{"formula": "LaSr3Pd", "sg": "I4mm", "xc": "HSE03", "remark": "without LO-TO splitting", "highest-frequency Γ mode without LO–TO splitting [cm-1]": 141}
{"formula": "SnHf2", "sg": "I4/mmm, #139", "xc": "HSE06", "remark": "without LO-TO splitting", "highest-frequency Γ mode without LO–TO splitting [cm-1]": 159}
{"formula": "Cu2GeSSe2", "sg": "Cmc21, #36", "xc": "PET-MAD-S 1.6 (machine-learned potential)", "remark": "without LO-TO splitting", "highest-frequency Γ mode without LO–TO splitting [cm-1]": 311}
{"formula": "Bi2GdO4Cl", "sg": "P4/mmm, #123", "case": "-3% biaxial strain in the (001) plane", "xc": "PBE0", "remark": "without LO-TO splitting", "highest-frequency Γ mode without LO–TO splitting [cm-1]": 581}
{"formula": "Pt3Pd5W4", "sg": "C2, #5", "xc": "PET-OMat-S (machine-learned potential)", "remark": "without LO-TO splitting", "highest-frequency Γ mode without LO–TO splitting [cm-1]": 213}
{"formula": "La4Al3In", "sg": "C2/m", "xc": "PBEsol", "remark": "without LO-TO splitting", "highest-frequency Γ mode without LO–TO splitting [cm-1]": 294}
{"formula": "AlCuNb", "sg": "Imma, #74", "xc": "PBEsol", "remark": "without LO-TO splitting", "highest-frequency Γ mode without LO–TO splitting [cm-1]": 502}
{"formula": "In3Ga2N5", "sg": "C2/m, #12", "xc": "SevenNet-l3i5 (machine-learned potential)", "remark": "without LO-TO splitting", "highest-frequency Γ mode without LO–TO splitting [cm-1]": 535}
{"formula": "Co3Cr2Mn", "sg": "C2/m, #12", "xc": "PBEsol", "remark": "without LO-TO splitting", "highest-frequency Γ mode without LO–TO splitting [cm-1]": 301}
{"formula": "SnMg2SiN4", "sg": "I-4, #82", "case": "-3% biaxial strain in the (001) plane", "xc": "r2SCAN", "remark": "without LO-TO splitting", "highest-frequency Γ mode without LO–TO splitting [cm-1]": 804}
{"formula": "Hf4AuGeC2", "sg": "P-6m2", "xc": "PET-OMat-S (machine-learned potential)", "remark": "without LO-TO splitting", "highest-frequency Γ mode without LO–TO splitting [cm-1]": 559}
{"formula": "Cd3Hg3S4Te2", "sg": "P3m1", "xc": "MACE-MPA-0 (machine-learned potential)", "remark": "without LO-TO splitting", "highest-frequency Γ mode without LO–TO splitting [cm-1]": 251}
{"formula": "Pt5Yb", "sg": "P6/mmm, #191", "xc": "PET-OMat-S (machine-learned potential)", "remark": "without LO-TO splitting", "highest-frequency Γ mode without LO–TO splitting [cm-1]": 243}
{"formula": "Li3Mg", "sg": "Pm-3m, #221", "xc": "PET-OMat-S (machine-learned potential)", "remark": "without LO-TO splitting", "highest-frequency Γ mode without LO–TO splitting [cm-1]": 333}
{"formula": "TiIr2Ga", "sg": "I4/mmm", "xc": "PET-OMat-S (machine-learned potential)", "remark": "without LO-TO splitting", "highest-frequency Γ mode without LO–TO splitting [cm-1]": 249}
{"formula": "Pd2CoMnGe8", "sg": "I4mm, #107", "xc": "MACE-MPA-0 (machine-learned potential)", "remark": "not the ground state; without LO-TO splitting", "highest-frequency Γ mode without LO–TO splitting [cm-1]": 181}
{"formula": "RhLi2Rb2O4", "sg": "C2/m, #12", "xc": "SevenNet-l3i5 (machine-learned potential)", "remark": "without LO-TO splitting", "highest-frequency Γ mode without LO–TO splitting [cm-1]": 680}
{"formula": "SiGe", "sg": "P-3m1, #164", "xc": "HSE06", "remark": "without LO-TO splitting", "highest-frequency Γ mode without LO–TO splitting [cm-1]": 487, "experiment": "Si0.5Ge0.5 (diamond-type random alloy, Fd-3m): highest zone-centre phonon = 490 cm⁻¹ (film, 300 K, Raman scattering)"}
{"formula": "ScPdLiAl", "sg": "I-4m2", "xc": "BEEF-vdW", "remark": "without LO-TO splitting", "highest-frequency Γ mode without LO–TO splitting [cm-1]": 442}
{"formula": "rocksalt TlCl", "sg": "Fm-3m, #225", "case": "+2% biaxial strain in the (110) plane", "xc": "PET-OMat-S (machine-learned potential)", "remark": "without LO-TO splitting", "highest-frequency Γ mode without LO–TO splitting [cm-1]": 61, "experiment": "unstrained TlCl (Pm-3m): zone-centre TO phonon = 63 cm⁻¹ (infrared reflectivity oscillator fit)"}
{"formula": "Ta4Ag", "sg": "I4/m", "xc": "SevenNet-l3i5 (machine-learned potential)", "remark": "doubtful: it relaxed to a cell whose proportions differ from the given one's by over 8%; without LO-TO splitting", "highest-frequency Γ mode without LO–TO splitting [cm-1]": 145}
{"formula": "TaSi3C2Ge2", "sg": "P-4m2, #115", "xc": "PET-MAD-S 1.6 (machine-learned potential)", "remark": "without LO-TO splitting", "highest-frequency Γ mode without LO–TO splitting [cm-1]": 866}
{"formula": "InAu6Ge", "sg": "I4/mmm, #139", "xc": "SevenNet-0 (machine-learned potential)", "remark": "without LO-TO splitting", "highest-frequency Γ mode without LO–TO splitting [cm-1]": 139}
{"formula": "CsNa2Au3Sb2", "sg": "R-3m", "xc": "PET-OMat-S (machine-learned potential)", "remark": "without LO-TO splitting", "highest-frequency Γ mode without LO–TO splitting [cm-1]": 184}
{"formula": "CmCl3", "sg": "P63/m", "xc": "r2SCAN", "remark": "without LO-TO splitting", "highest-frequency Γ mode without LO–TO splitting [cm-1]": 262}
{"formula": "La4SbAs2Te", "sg": "P2/m, #10", "xc": "PET-MAD-S 1.6 (machine-learned potential)", "remark": "without LO-TO splitting", "highest-frequency Γ mode without LO–TO splitting [cm-1]": 149}
{"formula": "Mg4SeSTe2", "sg": "Aem2", "xc": "PET-MAD-S 1.6+D3(BJ) (machine-learned potential)", "remark": "without LO-TO splitting", "highest-frequency Γ mode without LO–TO splitting [cm-1]": 339}
{"formula": "Hf4Fe3Zn", "sg": "P4/mmm", "xc": "PBEsol", "remark": "without LO-TO splitting", "highest-frequency Γ mode without LO–TO splitting [cm-1]": 235}
{"formula": "Ga4In2AsPSb4", "sg": "Cm, #8", "xc": "PET-OMAD-S (machine-learned potential)", "remark": "without LO-TO splitting", "highest-frequency Γ mode without LO–TO splitting [cm-1]": 301}
{"formula": "Al2Ga3P3As2", "sg": "R3m, #160", "xc": "PET-OMAD-S (machine-learned potential)", "remark": "without LO-TO splitting", "highest-frequency Γ mode without LO–TO splitting [cm-1]": 433}
{"formula": "AlGaIn2Sb4", "sg": "Amm2, #38", "case": "+0.5% biaxial strain in the (001) plane", "xc": "r2SCAN", "remark": "without LO-TO splitting", "highest-frequency Γ mode without LO–TO splitting [cm-1]": 303}
{"formula": "NbSBr2", "sg": "C2", "xc": "MACE-MPA-0+D3(BJ) (machine-learned potential)", "remark": "without LO-TO splitting", "highest-frequency Γ mode without LO–TO splitting [cm-1]": 372}